DFT results

tetragonal stannic oxide (P4_2/nmc), at 2 GPa by rigid-ion Morse (force field) => volume 11.6 Å³/atom; vs measured: SnO2 (P42/mnm) at ambient pressure: volume = 11.92 Å³/atom (diffraction)
trigonal ZnPbPAs (P3m1), constrained to the ZnSnPAs lattice by GGA-PBEsol => elastic constant C44 12.31 GPa
orthorhombic Ge2N2O (Imm2), -3% axial strain in the [010] direction by GGA-PBE => calculated band gap 2.63 eV
M'-YTaO4 (P2/c) by GGA-PBEsol => density 7.630 g/cm³, mean distance to the nearest neighbour 1.978 Å, lattice constant a 5.105 Å, lattice constant b 5.422 Å, lattice constant c 5.287 Å, β of the conventional cell 96.73 °; vs measured: a = 5.295, b = 5.46, c = 5.108 Å (M' monoclinic, 300 K, P2/a setting, powder XRD, on the paper's own axes); YTaO4 (M' monoclinic, P2/c): density = 7.55 g/cm³ (lightly doped phosphor)
cubic potassium hexafluoromanganate by GGA-PBEsol (remark: doubtful) => hole mass (harmonic mean over directions) 7.035 m_e
L12 ScIr3 (Pm-3m) by GGA-PBEsol => elastic constant C44 184.7 GPa, Poisson's ratio (Hill average) 0.298, longitudinal speed of sound in a polycrystal 5.054 km/s, transverse speed of sound in a polycrystal 2.711 km/s, elastic Debye temperature 366.9 K
orthorhombic YTlOSe (Pmm2), (010) in-plane biaxial strain of +0.8% by GGA-PBE => volume 29.8 Å³/atom
monoclinic HfZrI8 (P2) by PBE+D3(BJ) => volume 39.8 Å³/atom
Bi2Al2As3I3, sheet, on the lattice of Bi2Al2As3Br3 by rVV10 (remark: doubtful) => ionization energy 5.04 eV
TiTa2Si6 (C222) by GGA-PBEsol => volume 14.2 Å³/atom
hexagonal ThZn2 (P6/mmm) by PET-OMat-S (machine-learned potential) => lowest optical phonon at the zone centre (negative if imaginary) 101.0 cm⁻¹
tetragonal Ni3Cu2Al5 (P4/mmm), +3% strain along the [110] axis, no transverse cell relaxation by GGA-PBEsol => energy relative to the unstrained cell 9.019 meV/atom, uniaxial stress, positive in tension 7.454 GPa
trigonal WTaS3Te (P3m1) by PBE+D3(BJ) => volume 19.5 Å³/atom
rhombohedral Li2NiMn3O8 (R-3m) by GGA-PBE (remark: not the ground state) => volume 10.0 Å³/atom
marcasite-type osmium diphosphide, -1% axial strain in the [100] direction by HSE => calculated smallest direct gap 1.962 eV
G-phase Ta6Fe16Si7 by GGA-PBE => largest spin moment on one atom 0.000 μB
PbV2O6 (C2/m), +1.5% biaxial strain in the (001) plane by rev-vdW-DF2 => volume 14.6 Å³/atom
rhombohedral Pt2Cu3 (R-3m), (11-20) in-plane biaxial strain of +1% by GGA-PBE => calculated band gap 0.00 eV
trigonal sulphur (P3_221), -1.5% axial strain in the [1-100] direction by PBE+D3(BJ) => lattice constant c 4.429 Å, density 2.290 g/cm³, mean distance to the nearest neighbour 2.085 Å, shortest distance from S to its first shell of neighbours 2.084 Å, longest distance from S to its first shell of neighbours 2.086 Å, mean transverse strain 0.428 %; vs measured: unstrained S (rhombic α, Fddd): density = 2.07 g/cm³ (293 K)
cubic zirconium diselenide (Fm-3m) by GGA-PBE => mean Fermi velocity 3.248 10⁵ m/s, elastic constant C11 152.8 GPa, elastic constant C12 49.76 GPa, elastic constant C44 -4.68 GPa
B1 scandium arsenide, (001) in-plane biaxial strain of -2% by PET-OMat-S (machine-learned potential) => volume 20.0 Å³/atom; vs measured: unstrained ScAs (Fm-3m): volume = 20.39 Å³/atom (diffraction)
In3Ga2P4As (R3m), +1.5% uniaxial strain along [0001] by GGA-PBE => volume 25.0 Å³/atom
AgLi3H8N4 (I-4) by HSE06@PBE => calculated smallest direct gap 3.556 eV
trigonal W2Mo2Se7Te (P3m1) by GLLB-SC => calculated band gap 1.00 eV
hexagonal Nb2SSe3 (P-6m2) by PBE+D3(BJ) => density 6.098 g/cm³, mean distance to the nearest neighbour 2.552 Å, lattice constant a 3.398 Å, lattice constant c 24.78 Å, mean distance from the Nb site to its 6 nearest neighbours 2.563 Å
tetragonal yttrium niobate (P-4m2) by HSE06@PBE => calculated smallest direct gap 4.135 eV; vs measured: YNbO4 (monoclinic fergusonite, C2/c): band gap = 4.55 eV (powder, UV-vis diffuse reflectance)
monoclinic LiGaV2O7 (C2) by PBE+U => lattice constant a 7.014 Å, lattice constant b 8.248 Å, lattice constant c 4.901 Å, β of the conventional cell 105.5 °
trigonal SnPtS4 (P-3m1) by r²SCAN+rVV10 => bulk modulus 43 GPa
A-type Y2O3 (P-3m1) by GGA-PBE => hole mass (harmonic mean over directions) 0.913 m_e
orthorhombic LiAgF2 (Pmn2_1) by GGA-PBEsol => hole mass (harmonic mean over directions) 2.434 m_e
cubic ScTiO3 (Pm-3m), at 4 GPa by DFT-LDA => density of states within about 0.2 eV of the Fermi level 0.475 states/eV per atom
orthorhombic In3Sn (Cmmm), (010) in-plane biaxial strain of -0.75% by PET-OMAD-S (machine-learned potential) (remark: doubtful: it relaxed to a cell whose proportions differ from the given one's by over 8%) => lowest optical phonon at the zone centre (negative if imaginary) 20.28 cm⁻¹